Simulation summary

GaNO4 in I-4, tetragonal, (100) slab, 9.1 Å film | LDA | VBM depth below vacuum 7.99 eV
ordered Cd0.5Zn0.5O in R3m, rhombohedral, (11-20) slab, 6.6 Å film | LDA | VBM depth below vacuum 6.04 eV
Bi3SbSe3Te3, neutral vacant Se site (next to 3 Bi) in a sheet, 20-atom cell | revPBE | VBM depth below vacuum 4.84 eV
ordered Ge0.5Si0.5O2 in P-421m, tetragonal, (001) slab, 5.6 Å film | GGA-PBE | VBM depth below vacuum 8.01 eV
WS2 (tungsten(IV) sulfide), neutral vacant W site in a sheet, 36-atom cell | revTPSS | VBM depth below vacuum 5.68 eV
SnSi3 in C2/m, (110) surface, 11.6 Å film, hydrogen-capped | LDA | VBM depth below vacuum 4.91 eV
Si3Ge2Sn in Imm2, (010) surface, 8.1 Å film, hydrogen-capped | PW91 | VBM depth below vacuum 4.48 eV
AsP in R3m, rhombohedral, (11-20) slab, 9.1 Å film | LDA | VBM depth below vacuum 5.16 eV
In2Al2PAs3 in Cm, monoclinic, (010) slab, 6.1 Å film | LDA | VBM depth below vacuum 5.42 eV
PtPBr in P3m1, trigonal, 2D form, 3 layers | PBE+D3(BJ) (remark: doubtful) | VBM depth below vacuum 5.20 eV
rhombohedral moly disulfide, 2D form, 5 layers | r2SCAN+rVV10 (remark: doubtful) | VBM depth below vacuum 5.60 eV; vs experimental value: MoS2 (2H monolayer, P63/mmc): ionisation energy = 6.02 eV (monolayer, UPS)
cubic aluminium nitride in F-43m, cubic, (110) slab, 6.2 Å film | GGA-PBEsol | VBM depth below vacuum 5.81 eV; vs experimental value: AlN (P63mc): ionisation energy = 9.5 eV (air-exposed epitaxial film, unchanged after sputter and anneal, synchrotron ARUPS)